Experimentally, AgAlO2 (R-3m) has a band gap of 3.2 eV (3-layer polytype, powder, diffuse reflectance). delafossite AgAlO2 [R-3m] was studied in DFT-HSE06, where its calculated E_gap equals 2.87 eV.
Within r2SCANh, PbCdSe2 [R-3m] is found to have a calculated E_gap of 1.12 eV.
Within AM05, Sc₂AlN₃ [#71] (under 4 GPa) is found to have a calculated E_gap of 0.36 eV.
RbMgInBr₆ [#149] was studied in DFT-PBEsol, where its calculated E_gap equals 2.81 eV.
NbWMo [#156] was studied in DFT-HSE06, where its calculated E_gap equals 0.00 eV.
In₃NP₂ [#44] was studied in PBEsol+D3(BJ), where its calculated E_gap equals 0.00 eV.
Experiment gives unstrained PdIn (B2, Pm-3m) a band gap of 0 eV (a metal, no gap). Within DFT (LDA), PdIn [#194] (using the AuIn cell parameters) is found to have a calculated E_gap of 0.00 eV.
Within DFT-r2SCAN, CoBiS [Pmn21] (+2.25% biaxial strain in the (010) plane) is found to have a calculated E_gap of 0.00 eV.
Experimentally, unstrained LiNbO3 (R3c) has a band gap of 4.0 eV (approximate). Within M06-SX, ilmenite LN ((112̄0)-plane biaxial strain: +1%) is found to have a calculated E_gap of 6.21 eV.
In experiments on unstrained Sn (I41/amd), the band gap is 0 eV (a metal, no gap). Within DFT-HSE06, white tin (tin) (under uniaxial strain of -1% in the [001] direction) is found to have a calculated E_gap of 0.00 eV.
Within DFT-HSE06, Cu3PS4 [Pmn21] (-0.5% biaxial strain in the (010) plane) is found to have a calculated E_gap of 2.29 eV.
Ga₄NSbPAs [#82] was studied in DFT-HSE06, where its calculated E_gap equals 0.68 eV.
Within DFT-HSE06, InAl₂B₂As₅ [#160] (shear strain of +2.25% between the [112̄0] and [0001] directions) is found to have a calculated E_gap of 0.15 eV.
Cu₄S₃O [#121] was studied in DFT-PBEsol, where its calculated E_gap equals 0.00 eV.
Within rev-vdW-DF2, CaAuZn2Sn [Fmm2] is found to have a calculated E_gap of 0.00 eV.
In experiments on BaTiO3 (P4mm), the band gap is 3.2 eV (undoped). rhombohedral BTO [#160] (under 15 GPa) was studied in DFT-HSE06, where its calculated E_gap equals 3.41 eV.
Within DFT-HSE06, YRu₆P₄ [#187] is found to have a calculated E_gap of 0.00 eV.
Within RS-DDH, CaGeBr₄ [#12] is found to have a calculated E_gap of 4.07 eV.
B2 IrAl [Pm-3m] (-2.25% uniaxial strain along [001], other dimensions held) was studied in DFT-HSE06, where its calculated E_gap equals 0.00 eV.
TaPd3 [Fmmm] was studied in DFT-HSE06, where its calculated E_gap equals 0.00 eV.
ZrSnO₄ [#65] was studied in DD-RSH-CAM, where its calculated E_gap equals 5.26 eV.
As measured, unstrained MnPd (P4/mmm) has a band gap of 0 eV (metallic, no gap). Within SCAN, CsCl-type MnPd ((001)-plane biaxial strain: -2.4%) (remark: not the ground state) is found to have a calculated E_gap of 0.00 eV.
Within DFT-HSE06, HfAuIn [#129] is found to have a calculated E_gap of 0.00 eV.
Rb₂GeAs₂ [#72] was studied in DD-r2SCANH, where its calculated E_gap equals 2.04 eV.